Calculated properties

crystal  symmetry  system  theory  remark  result  measured
monoclinic PdAg2Cu3Sn2  Pm, monoclinic  -0.8% axial strain in the [100] direction  PET-MAD-S 1.6 (machine-learned potential)  -  volume 15.9 Å³ per atom  -
hcp Sr  P6_3/mmc, hexagonal  -  GGA-PBE  without LO-TO splitting  top optical phonon 90 cm⁻¹  -
rhombohedral CaZnO2  R-3m, rhombohedral  12 GPa  PET-OMat-S (machine-learned potential)  -  volume 11.1 Å³ per atom  -
CsW3Cl9  P-3  -  TPSS  doubtful: the average over energy may be far from the value at the Fermi level itself, and can even change the other way  density of states within about 0.4 eV of the Fermi level 0.400 states/eV per atom  -
cubic LiHfAu2  Fm-3m, cubic  2 GPa  RPBE  -  calculated band gap 0.00 eV  -
FeNi2O3  P-3m1  +1.6% biaxial strain in the (10-10) plane  PBE+U  not the ground state  net moment 1.33 μB per atom  -
Ba2ScSbO6  P4/mmm  P4/mmm order with 33% unlike pairs  GGA-PBE  -  energy relative to the Fm-3m order 81.59 meV/atom  -
rhombohedral double perovskite Ba2BiSbO6  -  -  GGA-PBE  -  volume 16.2 Å³ per atom  volume 15.66 Å³/atom (diffraction)
L12 PdFe3  -  -  GGA-PBEsol  -  volume 12.4 Å³ per atom  volume 13.91 Å³/atom (diffraction)
Pb3SrNb2O9  P-3m1  -  GGA-PBEsol  -  volume 15.6 Å³ per atom  -
rhombohedral Bi2RuFeO6  R3, rhombohedral  -  AM05  -  density of states within about 0.2 eV of the Fermi level 0.664 states/eV per atom; spin polarisation near the Fermi level 21.21 %; largest spin moment on one atom 3.639 μB  -
cubic AgBaLaTeO6  F-43m, cubic  -  SevenNet-l3i5 (machine-learned potential)  -  volume 15.0 Å³ per atom  -